| Compound | Symmetry | Case | Method | Remark | Highest Γ-point phonon frequency [1/cm] | measured |
|---|---|---|---|---|---|---|
| Mg₂SSe | P3m1 | - | PET-MAD-S 1.6 (machine-learned potential) | without LO-TO splitting | 379 | - |
| Sc2GaAlN4 | R3m | - | PET-OMat-S (machine-learned potential) | without LO-TO splitting | 696 | - |
| rock-salt InN | Fm-3m | - | GFN1-xTB (tight binding) | without LO-TO splitting | 257 | InN (F-43m): highest zone-centre phonon 457 cm⁻¹ (film, Raman scattering) |
| hafnium titanate | P-4m2 | using the HfZrO₄ cell parameters | optB88-vdW | without LO-TO splitting | 612 | - |
| Ag₂CoAl | P4/mmm | pressure: 2 GPa | DFT-PBEsol | without LO-TO splitting | 281 | - |
| TiW₆ | Fmmm | - | PET-OMAD-S (machine-learned potential) | without LO-TO splitting | 243 | - |
| γ-TiAl | P4/mmm | +2.4% biaxial strain in the (100) plane | MACE-MPA-0 (machine-learned potential) | without LO-TO splitting | 241 | - |
| wurtzite magnesia | - | using the ZnO cell parameters | DFT-PBE | without LO-TO splitting | 521 | unstrained MgO (rocksalt, Fm-3m): highest zone-centre phonon 396 cm⁻¹ (single crystal, 300 K, infrared spectroscopic ellipsometry) |
| cubic magnesium germanide | - | - | MACE-MPA-0 (machine-learned potential) | without LO-TO splitting | 231 | - |
| LiMn₂InTe₄ | I-42m | - | MACE-MPA-0 (machine-learned potential) | without LO-TO splitting | 331 | - |
| Sr₂HfTiO₆ | Amm2 | - | DFT-PBE | without LO-TO splitting | 751 | - |
| wurtzite SiGe | P6₃mc | -4.5% strain applied along the [11-20] axis | PW91 | without LO-TO splitting | 411 | Si0.5Ge0.5 (diamond-type random alloy, Fd-3m): highest zone-centre phonon 490 cm⁻¹ (film, 300 K, Raman scattering) |
| Pb₃S₂Se | I4/mmm | under biaxial strain of -0.5% in the (001) plane | DFT-PBEsol | without LO-TO splitting | 182 | - |
| La3C2I | P-3m1 | - | DFT-PBE | without LO-TO splitting | 440 | - |
| IrPtAgAl | P4mm | - | DFT-PBE | without LO-TO splitting | 310 | - |
| In₂PSb | R-3m | - | DFT (LDA) | without LO-TO splitting | 188 | - |
| fluorite-type magnesium fluoride | - | -1% strain applied along the [110] axis | PET-OMAD-S (machine-learned potential) | without LO-TO splitting | 395 | unstrained MgF2 (rutile, P42/mnm): highest zone-centre phonon 511.2 cm⁻¹ (single crystal, 300 K, Raman spectroscopy) |
| 1T-hafnium disulphide | - | under biaxial strain of +0.5% in the (0001) plane | DFT (LDA) | without LO-TO splitting | 332 | unstrained HfS2 (P-3m1): highest zone-centre phonon 338 cm⁻¹ (Raman at room temperature) |
| Pb₆SSe₃Te₂ | Pm | - | PET-OMAD-S (machine-learned potential) | without LO-TO splitting | 164 | - |
| La2CuSi | P4/mmm | - | MACE-MPA-0 (machine-learned potential) | without LO-TO splitting | 198 | - |
| Pb₃SnTi₂O₉ | Cmmm | - | MACE-MPA-0 (machine-learned potential) | without LO-TO splitting | 769 | - |
| Sc2O3 | P-3m1 | - | DFT (r2SCAN) | without LO-TO splitting | 561 | Sc2O3 (Ia-3): highest zone-centre phonon 669 cm⁻¹ (powder, Raman) |
| MoSSe | - | atomically thin sheet, -1.5% equibiaxial in-plane strain | GFN1-xTB (tight binding) | without LO-TO splitting | 381 | - |
| 2H delafossite copper gallium oxide | - | - | MACE-MPA-0+D3(BJ) (machine-learned potential) | without LO-TO splitting | 686 | CuGaO2 (rhombohedral delafossite, R-3m): highest zone-centre phonon 729 cm⁻¹ (Raman spectroscopy) |